| crystal | space group | case | theory | remark | result | measured |
|---|---|---|---|---|---|---|
| Cu2ZnGeSe4 (copper zinc germanium selenide) | I-4 | (100)-plane biaxial strain: -1.5% | CHGNet 0.3.0 (machine-learned potential) | - | mean atomic volume 22.4 Å³ per atom | unstrained Cu2ZnGeSe4 (I-42m): volume 21.73 Å³/atom (diffraction) |
| LaAlO3 (lanthanum aluminate) | P3m1 | - | DFT (r2SCAN) | doubtful: it includes the strain energy of another functional's geometry | formation energy -3.03 eV/atom | LaAlO3 (perovskite, R-3c): formation enthalpy -1801.6 kJ/mol (298 K) |
| KScNb2O6 | P4/mmm | at 20 GPa | DFT-PBE | - | volume change -8.721 % | - |
| Cd2ZnTe3 | Imm2 | +1.5% uniaxial strain along [001] | DFT-PBEsol | without LO-TO splitting | highest optical phonon frequency at Γ 174 1/cm | - |